Q: What does DFT-r2SCAN give for zinc-blende silver monoiodide?
A: The m<sub>e</sub>* is 0.22 m0.
When AgI (phase not stated) is measured, the electron mass is 0.53 m_e (weighted average over directions).

Q: What does DFT-r2SCAN give for CaCuPb<sub>3</sub> in Pm-3m?
A: The total magnetic moment per atom is 0.00 μB/atom.

Q: What does DFT-r2SCAN give for LaSi<sub>2</sub>Y in Cmcm?
A: The volumetric mass density is 4.96 g cm⁻³, the energy above the convex hull of competing phases is 52 meV atom⁻¹, the E<sub>coh</sub> is 5.15 eV atom⁻¹ and the electronic DOS g(E<sub>F</sub>) is 0.58 per eV per atom.

Q: What does HSE06 with spin-orbit coupling give for CsHgI<sub>3</sub> in Pmm2?
A: The α<sub>R</sub> (CBM, HSE06) is 0.33 eV Å, the uniaxial spin fraction at the CB edge (HSE06) is 94 %, the HSE06-calculated overall uniaxial share of spin polarisation at the conduction band edge is 94 %, the valley splitting at the valence band maximum (HSE06) is 0.000 meV and the HSE06 lowest direct band gap minus fundamental band gap, both including spin–orbit coupling is 0.00 eV.

Q: What does a learned potential, harmonic, on a structure that the potential relaxed and DFT didn't give for Pd2Sb in Fm-3m?
A: The MLIP-predicted lowest ω<sub>opt</sub>(Γ) (< 0 if imaginary) is 140 cm^-1, the highest zone-centre mode wavenumber from an ML force field neglecting LO/TO splitting is 201 cm^-1, the lowest cell-doubling zone-boundary phonon frequency (MLIP, imaginary modes shown as negative) is 34 cm^-1, the wavenumber of the largest imaginary mode from a machine-learned force field (written as negative, 0 if absent) is -15 cm^-1 and the phonon ω<sub>max</sub> (MLIP) is 205 cm^-1.

Task: estimate the r2SCAN+rVV10 result for Cs6PtO2 in P-31m.
Answer: total magnetic moment per atom 0.00 μB/atom

Q: What does DFT-r2SCAN give for Cu2PdWSe4 in P-42m?
A: The total magnetic moment per atom is 0.00 μB/atom.

Task: estimate the DFT-r2SCAN result for Sc3BC2 in P4/mmm.
Answer: cell volume per atom 13.7 Å³ per atom

Q: What does PBE against the same mixture give for AsRh<sub>4</sub> in Cmmm (compare: mixture)?
A: The formation energy from competing phases (GGA-PBE) is 181 meV atom⁻¹.

Task: estimate the rev-vdW-DF2 result for defect chalcopyrite cadmium indium telluride.
Answer: cell volume per atom 35.6 Å³ per atom
Measurements on it find a volume of 34.10 Å³/atom (diffraction).

Task: estimate the linear response in r2SCAN result for Cu<sub>3</sub>Ga<sub>10</sub>Tl<sub>2</sub> in I4/mmm.
Answer: EPC constant λ calculated with r2SCAN 0.73

Q: What does DFT-r2SCAN give for Ag<sub>4</sub>Tm<sub>2</sub>Zn<sub>3</sub> in C2/m (remark: 4f moments left out)?
A: The total magnetic moment per atom is 0.00 μB/atom.

Task: estimate the DFT-r2SCAN result for RhAl5 in I4/mcm.
Answer: r2SCAN plasma frequency 3.04 eV, r2SCAN resistivity of a square wire of width 8 nm at 300 K 77.1 uOhm cm, ρ<sub>ph</sub>(77 K) from Ziman's resistivity formula 5.13 uOhm cm, temperature coefficient of the phonon-limited resistivity at 300 K in r2SCAN 0.39 % per K, τ<sub>Drude</sub> (300 K, r2SCAN) 11.6 fs and maximum-to-minimum directional resistivity ratio from the r²SCAN functional 1.21

Task: estimate the an independent-particle absorption spectrum (r2SCAN, shifted to HSE06's gap) result for pyrargyrite (silver orthothioantimonite).
Answer: independent-particle electronic dielectric constant 7.61, long-wavelength birefringence in the independent-particle approximation 0.136, long-wavelength refractive index (IPA) 2.76, spread in the absorption edge across light polarizations 0.32 eV and calculated absorption onset relative to the band gap 0.85 eV
Measurements on it find a size of the birefringence of 0.2 (pyrargyrite, single crystal, at 589 nm) and a refractive index of 3.1 (pyrargyrite, at 589 nm).

Task: estimate the r2SCAN, of the electrons alone, at long wavelengths result for SiP2O7 in P63/m.
Answer: RI 1.584 and Δn 0.001

Q: What does rev-vdW-DF2 give for Se<sub>3</sub>SnZr in P2<sub>1</sub>/m?
A: The calculated energy band gap is 0.08 eV.
As measured, Se3SnZr (orthorhombic needle-like phase, Pnma) has a band gap of 1.0 eV (single crystal, 300 K, spectroscopic ellipsometry).